How well do first-principles methods describe C6H6FeN3O2S (P-1)?

Volume. Calculations give 10.84 Å³/atom with r²SCAN+rVV10. Measurements give 11.46 Å³/atom (273 K, diffraction).